Y3RhAg2In3 intermetallic in P-62m by r2SCAN -> L* (CIELAB colour) 77, CIELAB a* 1, CIE b* 8, C* value in CIELAB color space 8
C17H13NO4Ti in P21 by r²SCAN+rVV10 -> mean Bader charge on nitrogen atoms -1.38 e, mean Bader charge on hydrogen atoms 0.11 e, mean Bader charge on titanium atoms 1.95 e, mean Bader charge on carbon atoms 0.18 e, mean Bader charge on oxygen atoms -1.24 e
copper hafnium sulfide Cu3HfS4 in Amm2 by r2SCAN -> volume-normalized absorption cross section of a small nanosphere in water (400–700 nm) 10 μm²/μm³, volume-normalized absorption cross section of a small nanosphere in water (700–1350 nm) 10 μm²/μm³
Zr2CS in R3m by r2SCAN -> V/N 15.5 A^3/atom; vs experiment: Zr2CS (P63/mmc): volume = 15.12 Å³/atom (diffraction)
rubidium neodymium terbium selenide Rb3NdTb2Se6 in C2/m by r²SCAN+rVV10 -> hole effective mass along the a axis 0.54 mₑ, b-axis hole effective mass 0.54 mₑ, effective mass of holes along c* 3.3 mₑ
ZrTi4Ni2 in Cmmm by r2SCAN -> unscreened Drude plasma frequency ħω_p 3.67 eV, smallest principal Drude plasma energy ħω_p 2.56 eV, ħω of the lowest plasmon 12.35 eV, quasi-static Q_LSPR (−ε1/ε2) at 633 nm 0.21, solar absorptance αs (opaque) 39 %, visible light transmittance of a 10 nm film 20 %
Ag3ZrBr2Cl6 in C2/m by r²SCAN+rVV10 -> Ag 4d orbital occupancy per atom 9.8, occupied Ag 4d band centre relative to EF -2.59 eV, Zr 4d orbital occupancy per atom 2.4, Br 4p orbital occupancy per atom 5.4, occupied Br 4p band centre relative to EF -2.18 eV, Cl 3p orbital occupancy per atom 5.4
Ni2AuSn intermetallic in Fm-3m by r2SCAN -> modulus of rigidity (G) 28.8 GPa, Young's modulus E 81.8 GPa, Poisson's ratio 0.42, D_calc 12.5 g/cc, bulk modulus 167 GPa, universal anisotropy index A^U 12
Ti3SbN in C2/m by r2SCAN -> interband part of Im ε(ω) at a photon energy of 3 eV 14, interband part of Im ε(ω) at a photon energy of 5 eV 9.7
NH4F-III by r²SCAN+rVV10 -> modulus of rigidity (G) 27.4 GPa, Young's modulus E 70.8 GPa, Poisson's ratio 0.29, D_calc 1.81 g/cc, bulk modulus 56.8 GPa, universal anisotropy index A^U 0.03; vs experiment: NH4F (solid, P63mc): density = 1.009 g/cm³ (298 K, hexagonal)
Sc2RhPtAl4 intermetallic in Amm2 by r2SCAN -> unscreened plasma frequency 4.14 eV, Fermi-surface rms average of vF 4.53 ×10⁵ m/s, bulk resistivity × electron mean free path 14.0 ×10⁻¹⁶ Ω m², lowest plasma frequency ωp 3.54 eV, largest principal plasma frequency 4.66 eV, resistivity–mean free path product along the best axis 11.9 ×10⁻¹⁶ Ω m²
C26H32N2NiO2S4 in P-1 by r²SCAN+rVV10 -> modulus of rigidity (G) 4.7 GPa, Young's modulus E 12.6 GPa, Poisson's ratio 0.33, D_calc 1.54 g/cc, bulk modulus 10.7 GPa, universal anisotropy index A^U 3.5
FeRhPtGa intermetallic in I-4m2 by r2SCAN -> magnetic moment 1.01 μB/atom
iron silicide Fe2Si3 in P-4c2 by r2SCAN -> electron DOS effective mass 1.5 mₑ, effective DOS Nc (T = 300 K) 4.5e+19 per cm³, splitting between the lowest CB and the next like-spin CB 0.06 eV, separation between the spin-up and spin-down conduction band minima 0.11 eV, effective hole mass 0.49 mₑ, density-of-states mass md* for holes 0.36 mₑ
iridium fluoride IrF3 in Fd-3m by r2SCAN -> V/N 17.1 A^3/atom; vs experiment: IrF3 (R-3c): volume = 12.13 Å³/atom (diffraction)
Ca8Mg2Ni intermetallic in C2/m by r2SCAN -> Ni 3d orbital occupancy per atom 9.2, occupied Ni 3d band centre relative to EF -1.44 eV